At the DFT-HSE06 level, a neutral native Bi interstitial in CaLa2Bi9 (P4/mmm) (supercell size: 24 atoms) (remark: doubtful) shows a near-Fermi-level density of states (DOS, window half-width ≈ 0.4 eV) of 0.391 states/eV per atom.

In the lab, PbTiO3 (distorted CaTiO3 type, P4mm) shows a formation enthalpy of -286.5 kcal/mol, or -2.485 eV/atom (298 K). According to DFT (LDA), PbTiO3 (P21/m) (remark: doubtful: it includes the strain energy of another functional's geometry) has a ΔHf of -2.52 eV per atom.

According to DFT-PBEsol, a (10-10) film of Ca3PtAl3Sn2 (about 12 Å thick (on the ordered crystal's own axes)) has a near-Fermi-level density of states (DOS, window half-width ≈ 0.2 eV) of 0.494 states/eV per atom.

According to DFT (LDA), a neutral Ga vacancy defect (site 2 of 4) in AgIn2Ga9 (P4/mmm) (supercell size: 24 atoms) has a near-Fermi-level density of states (DOS, window half-width ≈ 0.4 eV) of 0.404 states/eV per atom.

At the DFT-r2SCAN level, the (110) surface of Hf5Ru4In (P4/mmm) (4.5 Å film) shows a surface energy γ of 1.98 J/m².

At the HISS level, the (11-20) surface of Zr2S3 (R-3) (6.1 Å film) (remark: doubtful: it includes the strain energy of another functional's geometry) shows a surface energy γ of 0.69 J/m².

At the r2SCAN+D3(BJ)-ATM level, a (010)-oriented V3Mo2Ru surface (Cmmm) (6.4 Å slab) shows a surface energy γ of 3.25 J/m².

At the TM level, a (001)-oriented Pt5P2 surface (C2/c) (11.0 Å slab) (remark: doubtful: it includes the strain energy of another functional's geometry) shows a surface energy γ of 2.01 J/m².

At the SevenNet-0 (machine-learned potential) level, Ti4CO (I41md) shows an atomic volume of 12.7 A^3/atom.

According to DFT-HSE06, Mg13Ag2 (P-1) has a near-Fermi-level density of states (DOS, window half-width ≈ 0.4 eV) of 0.302 states/eV per atom.

As measured, bulk CaF2 (Fm-3m) has a smallest direct gap of 12.1 eV (far-UV reflectance). At the DFT-r2SCAN level, a (311)-oriented fluorite CaF2 surface (16.3 Å slab) shows a calculated minimum direct energy gap of 6.647 eV.

According to HISS, a sheet of In4Ga2Te3Se3 (Cm) (2 layers) has a calculated band gap of 1.79 eV.

According to DFT-HSE06, a substitutional P impurity at the N site in Hf3GaN2 (P63/mmc) (1 out of 16) has a near-Fermi-level density of states (DOS, window half-width ≈ 0.4 eV) of 0.291 states/eV per atom.

According to PET-OMAD-S (machine-learned potential), a neutral Se vacancy (4-fold site) in KCu3Se2 (C2/m) (36-atom cell, from the pure elements) has an energy of formation of 2.10 eV.

According to DFT-r2SCAN, a (010)-oriented TiCoNi2Al2 surface (Cmmm) (6.2 Å slab) has a surface energy γ of 1.61 J/m².

At the DFT-r2SCAN level, a (110)-oriented Zr5Ru surface (P4/mmm) (4.6 Å slab) shows a surface energy γ of 1.53 J/m².